Simulation summary

compound, symmetry, theory, result, observed
Li₃SrNbN₃, R3̄, r²SCAN, energy of formation -0.94 eV per atom, -
ordered GeTe₀.₂₅Se₀.₇₅, Pmn2₁, r2SCAN+rVV10, distance to the next valence band 0.01 eV, -
LaRh₄O₈, C2/m, r²SCAN, spin polarisation of current -100 %, -
In2CrTiF8, P-1, r2SCAN+U+rVV10, nearest neighbours (Ti–F) 1.90 Å; nearest neighbours (Cr–F) 1.91 Å; nearest neighbours (In–F) 2.42 Å, -
chalcopyrite NaPN₂, I4̄2d, GW (G0W0 from r2SCAN), calculated least direct gap 7.27 eV; quasiparticle weight at valence top 0.80; quasiparticle weight at conduction bottom 0.84, -
Cs₂Ni₂PaS₄, C2/m, r²SCAN, field gradient Vzz (Cs) -12.8 ×10²¹ V/m²; field gradient's asymmetry (Cs) 0.06; quadrupole coupling size (Cs) 1.06 MHz; highest NQR line (Cs) 0.227 MHz; field gradient Vzz (Ni) -6.92 ×10²¹ V/m²; field gradient's asymmetry (Ni) 0.96, -
Sr₂Ru₂CP₂, C2/m, r²SCAN, elastic constant (C44) 53.2 GPa; elastic constant (C55) 44.5 GPa; elastic constant (C66) 47.3 GPa; elastic constant (C15) 5.2 GPa; elastic constant (C25) 19.8 GPa; elastic constant (C35) -11.9 GPa, -
Zr₂Ni₇, C2/m, r²SCAN, volume 12.6 Å³ per atom, volume 12.76 Å³/atom (diffraction)
Ca2BiMnO6, P21/m, r2SCAN+U, shear modulus 64.5 GPa; Young's modulus 167 GPa; Poisson ratio 0.29; density 5.85 g/cm³; hydrostatic bulk modulus 130 GPa; universal anisotropy index 0.40, -
FeRhSe₂, P4̄m2, r2SCAN+rVV10, nearest neighbours (Fe–Se) 2.45 Å; nearest neighbours (Rh–Se) 2.45 Å, -
Ba₂La₂Mn₄O₁₁, Cmmm, r2SCAN+U, electron density of states mass 1.4 m_e; effective density of conduction states at 300 K 4.1e+19 per cm³; distance to the next conduction band of its spin 0.23 eV; hole mass 0.78 m_e; hole density of states mass 5.0 m_e; effective density of valence states at 300 K 2.8e+20 per cm³, -
RbLa₂CuSe₃S, Cmcm, r2SCAN+rVV10 shifted to the HSE06 gap, refractive index at long wavelengths 2.44; electronic permittivity 5.96; refractive index at 589 nm 2.65; birefringence at long wavelengths 0.104; birefringence at 589 nm 0.153; onset of direct absorption at 1 per μm 2.80 eV, -
Co₂S₃, P3̄1c, r²SCAN, energy of formation -0.46 eV per atom, "Co2S3 (phase not stated): formation enthalpy -213.5 kJ/mol, or -0.4426 eV/atom (298 K)"
Mg₂MnNbN₄, P2/m, r²SCAN, states at the Fermi level 0.19 per eV per atom, -
CaCu₂Au₁₀, Fmmm, r²SCAN, volume 18.0 Å³ per atom, -
Ag₂GeO₂F₂, C2/m, r²SCAN, electron mass (at 14° from c) 0.27 m_e; electron mass (along b) 0.36 m_e; electron mass (at 14° from the normal to the bc plane) 0.46 m_e, -
KCuThSe2S, Cmcm, r2SCAN+rVV10, quadrupole coupling size (Cu) 2.85 MHz; highest NQR line (Cu) 1.59 MHz; field gradient Vzz (Th) 9.36 ×10²¹ V/m²; field gradient's asymmetry (Th) 0.02; quadrupole coupling size (Th) 704 MHz; highest NQR line (Th) 211 MHz, -
Hf₂Rh₃, C2/m, r²SCAN, unscreened plasma energy of free electrons 3.18 eV; least unscreened plasma energy over polarisations 2.89 eV; lowest plasmon 10.77 eV; sunlight absorbed by an opaque piece 45 %; daylight through a 10 nm film 23 %; width of hyperbolic range 0.00 eV, -
LuSeAt, Pmmn, r2SCAN+rVV10, mean Bader basin volume (Lu) 14.9 Å³; mean Bader basin volume (Se) 35.7 Å³; mean Bader basin volume (At) 54.1 Å³, -
SrAl₄S₇, Pmn2₁, r²SCAN, field gradient Vzz (Sr) -2.52 ×10²¹ V/m²; field gradient's asymmetry (Sr) 0.33; quadrupole coupling size (Sr) 18.6 MHz; highest NQR line (Sr) 3.07 MHz, -
Ba2InSn2, C2/m, r²SCAN, interband ε2 (0.5 eV) 21; interband ε2 (0.75 eV) 19; interband ε2 (1 eV) 15; interband ε2 (1.25 eV) 16; interband ε2 (1.5 eV) 18; interband ε2 (2 eV) 20, -
BaMo2(PO4)3, R-3c, r2SCAN+U, mean Bader basin volume (Ba) 26.7 Å³; mean Bader basin volume (Mo) 11.6 Å³; mean Bader basin volume (P) 2.8 Å³; mean Bader basin volume (O) 16.2 Å³, -
rhombohedral CsGeBr₃, -, r2SCAN + SOC, r2SCAN gap with the coupling 1.17 eV, -
Ba3Ag4Ga4, Immm, r²SCAN, reflectance (450 nm) 58 %; reflectance (550 nm) 69 %; reflectance (633 nm) 71 %; reflectance (650 nm) 71 %, -
LaNiRhSnAs, P4/nmm, r²SCAN, absorption of a small sphere in water (400 to 700 nm) 17 μm²/μm³; absorption of a small sphere in water (700 to 1350 nm) 5.8 μm²/μm³, -
ordered Hf₁.₅Zr₀.₅Pt, P4mm, r²SCAN, mean Bader basin volume (Hf) 16.4 Å³; mean Bader basin volume (Zr) 16.1 Å³; mean Bader basin volume (Pt) 24.4 Å³, -
BiGa(SeO₃)₃, P2₁2₁2₁, r2SCAN shifted to the HSE06 gap, refractive index at long wavelengths 1.94; electronic permittivity 3.78; refractive index at 589 nm 1.99; birefringence at long wavelengths 0.030; birefringence at 589 nm 0.031; Abbe number 30, -
Y3Mg3AuAl2, P-62m, r²SCAN, states at the Fermi level 0.41 per eV per atom, -
NiScTeO₆, P4₂nm, r2SCAN+U, hole mass (in the ab plane) 1.8 m_e; hole mass (along c) 2.3 m_e, -
Cd2SnS4, I-4, r2SCAN+rVV10, nearest neighbours (Sn–S) 2.41 Å; nearest neighbours (Cd–S) 2.54 Å, -
SrAgInSn₂, I4̄m2, r²SCAN, states at the Fermi level 0.27 per eV per atom, -
C₁₄H₁₅N₅S, P1̄, r2SCAN+rVV10 shifted to the HSE06 gap, calculated onset above band gap 0.10 eV; onset of direct absorption at 10 per μm 2.53 eV; direct absorption at 589 nm 0.00 per μm; efficiency of an ideal solar cell 0.5 μm thick by direct absorption 14.9 %, -